[LDA] ZnAg2F4 (space group I4/mmm, #139): mean electron mass = 0.37 electron masses
[PBEsol] Ni3Pd3FeMn (space group C2/m, #12): lowest optical phonon at the zone centre (negative if imaginary) = 65.82 cm⁻¹
[PBEsol] RaLi2SiSe4 (space group I-42m, #121), using the Li2RaGeSe4 cell parameters: mean distance to the nearest neighbour = 2.520 Å, mean distance from the Si site to its 4 nearest neighbours = 2.291 Å
[PBEsol] TiCdBaSe4 (space group P21/m, #11): hole mass (harmonic mean over directions) = 0.891 m_e
[PET-OMat-S (machine-learned potential)] TaFeSr2O6 (space group P4/mmm, #123), +3% isotropic strain within the (001) plane: volume = 13.6 Å³ per atom [observed: unstrained TaFeSr2O6 (P21/c): volume 12.57 Å³/atom (diffraction)]
[PET-MAD-S 1.6+D3(BJ) (machine-learned potential)] C14H12F12I2N2 (space group P-1, #2), P = 6 GPa: volume = 9.2 Å³ per atom [observed: C14H12F12I2N2 (P-1) at ambient pressure: volume 12.08 Å³/atom (90 K, diffraction)]
[SCAN] TaPd (space group Pm-3m): density of states within about 0.2 eV of the Fermi level = 1.206 states/eV per atom, mean Fermi velocity = 4.154 10⁵ m/s, energy relative to the P4/nmm structure = 404.8 meV/atom
[AM05] MoIr7 (space group P-6m2): density of states within about 0.2 eV of the Fermi level = 0.964 states/eV per atom
[r2SCAN] Sc2MnGa (space group P4/mmm): volume = 19.0 Å³ per atom
[HSE12s] Pt5NiAs (space group P4/mmm): density of states within about 0.4 eV of the Fermi level = 0.350 states/eV per atom, largest spin moment on one atom = 1.810 μB
[HSE12s] Ni6Sc2B (space group Fm-3m, #225), uniaxially strained by +1.6% along [110]: calculated band gap = 0.00 eV
[PBEsol] CuHfF6 (space group R-3): net moment = 0.12 μB per atom
[OFR2] In3AsSb2 (space group P-3m1, #164), uniaxially strained by +1.6% along [0001]: density of states within about 0.4 eV of the Fermi level = 0.529 states/eV per atom
[PBEsol] Sr2PtZn3Ga4 (space group P-4m2): density of states within about 0.2 eV of the Fermi level = 0.441 states/eV per atom
[LDA] GaAl4PAs4 (space group R3m): volume = 22.1 Å³ per atom
[r2SCAN+D3(BJ)] C4H5F2NO2 (space group P21/c, #14), P = 3 GPa (remark: doubtful): hole mass (harmonic mean over directions) = 7.178 m_e
[TM] MnCoFe (space group Pnma, #62): density of states within about 0.4 eV of the Fermi level = 1.234 states/eV per atom
[WC] Ca3Fe2O5I2 (space group I4/mmm): net moment = 0.67 μB per atom
[r2SCAN] GaAl4N2As3 (space group I-4m2), at 6 GPa: volume = 16.0 Å³ per atom
[r2SCAN] CuCoFe2B4 (space group Imm2, #44), uniaxially strained by -0.8% along [100]: density of states within about 0.2 eV of the Fermi level = 0.416 states/eV per atom, spin polarisation near the Fermi level = -21.98 %, largest spin moment on one atom = 1.235 μB
[PET-OMAD-S (machine-learned potential)] SnInAu6Sc8 (space group C2/m, #12): volume = 19.6 Å³ per atom
[MN15-L] MoLi2NaO4 (space group I-42m, #121), using the NaLi2CrO4 cell parameters: density of states within about 0.2 eV of the Fermi level = 0.301 states/eV per atom, spin polarisation near the Fermi level = 100 %, largest spin moment on one atom = 0.870 μB
[rVV10] C8H4N2Se2 (space group P21/c, #14) (remark: doubtful): mean electron mass = 6.53 electron masses
[SevenNet-0+D3(BJ) (machine-learned potential)] AlZn2NSe2 (space group Cmc21, #36): volume = 18.0 Å³ per atom